DFT results

Q: What does a learned potential, on a structure that the potential relaxed and DFT didn't give for RuRh₃AgP₁₂ [R3̄]?
A: The MLIP-relaxed volume (no DFT relaxation) is 15.08 Å³/atom, the energy of formation ΔE_f from a machine-learned interatomic potential at the geometry optimized with that potential rather than DFT is -0.528 eV/atom and the MLIP energy above competing phases (MLIP-relaxed structure, no DFT relaxation) is 69 meV/atom.

Q: What does a learned potential, on a structure that the potential relaxed and DFT didn't give for SrCa₄Ir [C2/c]?
A: The MLIP-relaxed volume (no DFT relaxation) is 38.42 Å³/atom, the energy of formation ΔE_f from a machine-learned interatomic potential at the geometry optimized with that potential rather than DFT is -0.045 eV/atom and the MLIP energy above competing phases (MLIP-relaxed structure, no DFT relaxation) is 101 meV/atom.

Task: estimate the a learned potential, on a structure that the potential relaxed and DFT didn't result for Li₂Pd₂BH₂ [Cmmm].
Answer: MLIP-relaxed volume (no DFT relaxation) 9.68 Å³/atom, energy of formation ΔE_f from a machine-learned interatomic potential at the geometry optimized with that potential rather than DFT -0.180 eV/atom and MLIP energy above competing phases (MLIP-relaxed structure, no DFT relaxation) 235 meV/atom

Q: What does a learned potential, on a structure that the potential relaxed and DFT didn't give for Li₂Rh₃Si₅ [Ibam]?
A: The MLIP-relaxed volume (no DFT relaxation) is 14.77 Å³/atom, the energy of formation ΔE_f from a machine-learned interatomic potential at the geometry optimized with that potential rather than DFT is -0.527 eV/atom and the MLIP energy above competing phases (MLIP-relaxed structure, no DFT relaxation) is 70 meV/atom.

Task: estimate the a learned potential, on a structure that the potential relaxed and DFT didn't result for Hf₇Te₂S [R3̄m].
Answer: MLIP-relaxed volume (no DFT relaxation) 21.95 Å³/atom, energy of formation ΔE_f from a machine-learned interatomic potential at the geometry optimized with that potential rather than DFT -0.643 eV/atom and MLIP energy above competing phases (MLIP-relaxed structure, no DFT relaxation) 92 meV/atom

Task: estimate the a learned potential, on a structure that the potential relaxed and DFT didn't result for Y₃GaTe₅Se [Cmc2₁].
Answer: MLIP-relaxed volume (no DFT relaxation) 30.47 Å³/atom, energy of formation ΔE_f from a machine-learned interatomic potential at the geometry optimized with that potential rather than DFT -1.373 eV/atom and MLIP energy above competing phases (MLIP-relaxed structure, no DFT relaxation) 71 meV/atom

Task: estimate the a learned potential, on a structure that the potential relaxed and DFT didn't result for WCu₃ [P4/nmm].
Answer: MLIP-relaxed volume (no DFT relaxation) 12.75 Å³/atom, energy of formation ΔE_f from a machine-learned interatomic potential at the geometry optimized with that potential rather than DFT 0.162 eV/atom and MLIP energy above competing phases (MLIP-relaxed structure, no DFT relaxation) 162 meV/atom

Task: estimate the a learned potential, on a structure that the potential relaxed and DFT didn't result for TlBaInMoO6 [F-43m].
Answer: MLIP-relaxed volume (no DFT relaxation) 13.55 Å³/atom, energy of formation ΔE_f from a machine-learned interatomic potential at the geometry optimized with that potential rather than DFT -2.106 eV/atom and MLIP energy above competing phases (MLIP-relaxed structure, no DFT relaxation) 92 meV/atom

Q: What does a learned potential, on a structure that the potential relaxed and DFT didn't give for LiIr2SnSi2 [P63/mmc]?
A: The MLIP-relaxed volume (no DFT relaxation) is 14.63 Å³/atom, the energy of formation ΔE_f from a machine-learned interatomic potential at the geometry optimized with that potential rather than DFT is -0.532 eV/atom and the MLIP energy above competing phases (MLIP-relaxed structure, no DFT relaxation) is 36 meV/atom.

Q: What does a learned potential, on a structure that the potential relaxed and DFT didn't give for Ag₂Hg₃Ga₂S₂Cl₆ [P1̄]?
A: The MLIP-relaxed volume (no DFT relaxation) is 25.38 Å³/atom, the energy of formation ΔE_f from a machine-learned interatomic potential at the geometry optimized with that potential rather than DFT is -0.794 eV/atom and the MLIP energy above competing phases (MLIP-relaxed structure, no DFT relaxation) is 31 meV/atom.

Experimentally, MnCoGa2 (Fm-3m) has a volume of 12.47 Å³/atom (diffraction).
Task: estimate the a learned potential, on a structure that the potential relaxed and DFT didn't result for MnCoGa₂ [Pnma].
Answer: MLIP-relaxed volume (no DFT relaxation) 14.60 Å³/atom, energy of formation ΔE_f from a machine-learned interatomic potential at the geometry optimized with that potential rather than DFT -0.185 eV/atom and MLIP energy above competing phases (MLIP-relaxed structure, no DFT relaxation) 84 meV/atom

Q: What does a learned potential, on a structure that the potential relaxed and DFT didn't give for CuSbTeSe [Pnma]?
A: The MLIP-relaxed volume (no DFT relaxation) is 25.77 Å³/atom, the energy of formation ΔE_f from a machine-learned interatomic potential at the geometry optimized with that potential rather than DFT is -0.193 eV/atom and the MLIP energy above competing phases (MLIP-relaxed structure, no DFT relaxation) is 10 meV/atom.

Q: What does a learned potential, on a structure that the potential relaxed and DFT didn't give for Sc₂O [Pn3̄m]?
A: The MLIP-relaxed volume (no DFT relaxation) is 18.45 Å³/atom, the energy of formation ΔE_f from a machine-learned interatomic potential at the geometry optimized with that potential rather than DFT is -1.975 eV/atom and the MLIP energy above competing phases (MLIP-relaxed structure, no DFT relaxation) is 231 meV/atom.

Task: estimate the a learned potential, on a structure that the potential relaxed and DFT didn't result for LiSi₃B₆ [Cmce].
Answer: MLIP-relaxed volume (no DFT relaxation) 10.94 Å³/atom, energy of formation ΔE_f from a machine-learned interatomic potential at the geometry optimized with that potential rather than DFT -0.143 eV/atom and MLIP energy above competing phases (MLIP-relaxed structure, no DFT relaxation) 33 meV/atom

Q: What does a learned potential, on a structure that the potential relaxed and DFT didn't give for MgAl2As2Te2S2 [R-3m]?
A: The MLIP-relaxed volume (no DFT relaxation) is 24.84 Å³/atom, the energy of formation ΔE_f from a machine-learned interatomic potential at the geometry optimized with that potential rather than DFT is -0.800 eV/atom and the MLIP energy above competing phases (MLIP-relaxed structure, no DFT relaxation) is 58 meV/atom.

Task: estimate the a learned potential, on a structure that the potential relaxed and DFT didn't result for NaTi₂SbO₆ [R3].
Answer: MLIP-relaxed volume (no DFT relaxation) 11.65 Å³/atom, energy of formation ΔE_f from a machine-learned interatomic potential at the geometry optimized with that potential rather than DFT -2.620 eV/atom and MLIP energy above competing phases (MLIP-relaxed structure, no DFT relaxation) 38 meV/atom